Calculated properties

Q: What does PBE0 give for Al5PAsSb3 (Imm2)?
A: The computed smallest direct gap is 2.317 eV.

Q: What does r2SCAN meta-GGA give for vanadium monosulfide (P-6m2, No. 187)?
A: The lattice constant a is 3.143 Å, the lattice constant c is 3.073 Å, the density is 5.241 g/cm³, the mean distance to the nearest neighbour is 2.378 Å and the mean distance from V to its 6 nearest neighbours is 2.378 Å.
When VS (phase not stated) is measured, the density is 4.89 g/cm³.

Task: estimate the r2SCAN meta-GGA result for La6Ge2SeS3 (C2).
Answer: formation energy -2.0 eV/atom

Q: What does PET-OMat-S (machine-learned potential) give for Sr2AuSb (P4/mmm, No. 123)?
A: The lowest optical phonon at the zone centre (negative if imaginary) is 12.59 cm⁻¹.

Task: estimate the r2SCAN-L result for PbIn4P4Se (R3m).
Answer: volume 28 Å³/atom

Task: estimate the HSE06 hybrid DFT result for Al3Ru2 (P-3m1, No. 164) (remark: without LO-TO splitting).
Answer: highest zone-center phonon frequency 370 cm-1

Q: What does SevenNet-l3i5 (machine-learned potential) give for delta-gallium(III) oxide?
A: The volume is 10 Å³/atom.
Experiment gives Ga2O3 (C2/m) a volume of 10.44 Å³/atom (273 K, diffraction).

Q: What does r2SCAN meta-GGA give for Ca4Pd4ZnCd (C2/m) (remark: without LO-TO splitting)?
A: The highest zone-center phonon frequency is 214 cm-1.

Task: estimate the WC result for ScPdSn (F-43m) (on the lattice of ScNiSn).
Answer: density of states within about 0.2 eV of the Fermi level 0.899 states/eV per atom and mean Fermi velocity 3.447 10⁵ m/s

Q: What does r2SCAN+rVV10 give for θ-manganese mononitride (+3% uniaxial strain along [110]) (remark: doubtful)?
A: The energy relative to the unstrained cell is 5.517 meV/atom.

Q: What does DFT (PBEsol) give for Ba3LaY3O9 (R3, No. 146)?
A: The volume is 17 Å³/atom.

Task: estimate the HSE06 hybrid DFT result for Cd2B (P-3m1) (remark: without LO-TO splitting).
Answer: highest zone-center phonon frequency 673 cm-1

Q: What does HSE06 hybrid DFT give for ordered Hf0.5Zr1.5Ag (P4mm, No. 99)?
A: The volume is 21 Å³/atom.

Q: What does r2SCAN+rVV10 give for AuSeCl (P-1)?
A: The volume is 26 Å³/atom.

Task: estimate the r2SCAN+D3(BJ) result for Cd4Zn3S6Se (R3m) (at 3 GPa).
Answer: computed band gap 1.3 eV

Q: What does rigid-ion Morse (force field) give for rutile tin dioxide (P42/mnm, No. 136) (+2.4% shear strain between [001] and [110]) (remark: without LO-TO splitting)?
A: The highest zone-center phonon frequency is 858 cm-1.
In the lab, unstrained SnO2 (rutile, P42/mnm) shows a highest zone-centre phonon of 779.5 cm⁻¹ (powder, 80 K, Raman spectroscopy).